DFT results

Fe5PtPdNi [Amm2] by PBEsol+DMFT -> maximum PM-phase persistent d-shell moment 2.247 Bohr magnetons, maximum instantaneous local moment of a d shell 2.609 Bohr magnetons
PdBr2 [Pa-3] by PBEsol -> bulk modulus K 76 GPa
Cs2MgI4 [P21/m] by PBEsol -> G_H 3.11 GPa, polycrystalline Young's modulus (Hill) 8.17 GPa, Voigt-Reuss-Hill Poisson ratio ν_VRH 0.313, polycrystalline longitudinal sound velocity 1.689 km/s, polycrystalline transverse sound velocity 0.882 km/s
Ca3PbSe4 [P4/mmm] by r²SCAN -> reciprocal of the direction-averaged inverse hole effective mass 0.187 m₀, G_H 32.99 GPa, polycrystalline Young's modulus (Hill) 81.68 GPa, elastic stiffness coefficient c11 94.92 GPa, elastic stiffness coefficient c12 42.71 GPa
Kr [P63/mmc], at 4 GPa by HSE06+D3 -> electron effective mass m* 0.38 m₀; vs experiment: Kr (solid, Fm-3m) at ambient pressure: electron mass 0.5 m_e (from Wannier series of methyl iodide impurity, impurity absorption spectra)
SmTeF [P4/nmm] by SevenNet-l3i5 (machine-learned potential) -> elastic stiffness coefficient c44 39.74 GPa, Voigt-Reuss-Hill Poisson ratio ν_VRH 0.317, polycrystalline longitudinal sound velocity 4.093 km/s, polycrystalline transverse sound velocity 2.120 km/s, Debye temperature derived from elastic moduli 251.7 K
Hf2Zr3Se4Te6 [Cm], -1.5% uniaxial strain along [100] by r²SCAN+D3(BJ) -> calculated energy band gap 0.0 eV
SrPbCr2O8 [I-4m2] by PBEsol -> calculated energy band gap 2.4 eV
C6N12O16 [P21/c], at 2 GPa by r²SCAN+D3(BJ)-ATM -> calculated E_g^dir 2.880 eV
Ti3MoCo2Si2Ge [Imm2] by MACE-MPA-0 (machine-learned potential) -> highest Γ-point phonon frequency of the simulation cell 433.8 cm-1, total-energy difference E − E(ordered Pm) 0.034 meV atom⁻¹
SrAg2SeTe [P3m1], +3% biaxial strain in the (10-10) plane by PBEsol -> strain energy 10.81 meV atom⁻¹, average in-plane normal stress (+ tensile, − compressive) 2.160 GPa
CuAs2O6 [P-1], -2.4% uniaxial strain along [010] by LMBJ -> net magnetization 0.1 μB/atom
Sc3TaCo4 [P4/mmm], -1% biaxial strain in the (001) plane by PBEsol -> density of states within about 0.2 eV of the Fermi energy 0.828 states/eV per atom, strain energy 2.576 meV atom⁻¹, average in-plane normal stress (+ tensile, − compressive) -2.096 GPa
rhombohedral S, at 1.5 GPa by HSE06+D3 -> softest optical mode frequency at q = 0 (negative if unstable) 92.56 cm-1
Ca4Pd4AlCd [Pmmm] by PET-OMat-S (machine-learned potential) (remark: without LO-TO splitting) -> ω_max(Γ) 252 cm-1
Nb3Ta5 [P4/mmm] by r²SCAN -> E_f 0.0 eV atom⁻¹
Al4TeSeS2 [P1] by rev-vdW-DF2 -> E_f -0.8 eV atom⁻¹
PbAl2ZrO6 [Amm2] by HSE06 -> strong-absorption edge at α = 10 × 10⁴ cm⁻¹ 5.478 eV, 589 nm reflectivity 11.96 %, optical constant n at 589 nm 2.057, k (589 nm) 0.000, optical constant n at 193 nm 2.510, k (193 nm) 0.715
C6H14N2 [P21/c] by PBEsol+D3(BJ) -> calculated E_g^dir 4.290 eV
Fe3C [R-3c], spins up-up-down by OFR2 -> density of states within about 0.2 eV of the Fermi energy 0.959 states/eV per atom, spin polarisation of the electronic states near the Fermi level 12.94 %, largest on-site spin moment 2.043 Bohr magnetons
SiO2 [Cc], -0.75% biaxial strain in the (001) plane by MACE-MPA-0 (machine-learned potential) -> atomic volume 16 Å³/atom; vs experiment: unstrained SiO2 (Cc): volume 14.65 Å³/atom (diffraction)
LuBi3Mo4N12 [C2] by B3PW91 -> calculated E_g^dir 2.302 eV
Si4CSn3 [Pmm2], -2% biaxial strain in the (001) plane by HSE06 -> density of states within about 0.2 eV of the Fermi energy 0.046 states/eV per atom
B2 RhTi [Pm-3m] by rSCAN -> density of states within about 0.2 eV of the Fermi energy 1.374 states/eV per atom, average electron speed at the Fermi level 3.578 10⁵ m/s
TlGaSSe [P3m1], +2.25% uniaxial strain along [1-100] by HSE06+D3 -> average strain perpendicular to the loading direction -0.627 %
SrCu6F8 [R-3], +2.25% biaxial strain in the (0001) plane, other dimensions held by GW (G₀W₀@PBEsol) -> calculated E_g^dir 1.417 eV
Pd3S [Cmcm] by HSE06 -> atomic volume 16 Å³/atom
WMoIr2Co4 [Amm2] by PBEsol -> net magnetization 0.2 μB/atom
Cs4Na4Tl4BiSb3 [R3m] by HSE06 -> calculated energy band gap 0.7 eV
Ti2Co5NiAl4 [I4/mmm], +1.5% uniaxial strain along [001] by OFR2 -> density of states within about 0.4 eV of the Fermi energy 0.706 states/eV per atom
TiCoNiAl [P4/nmm] by optB86b-vdW (remark: doubtful: it includes the strain energy of another functional's geometry) -> total-energy difference E − E(ordered F-43m) 71.85 meV atom⁻¹
La2Rh3Al [R-3m] by WC -> atomic volume 19 Å³/atom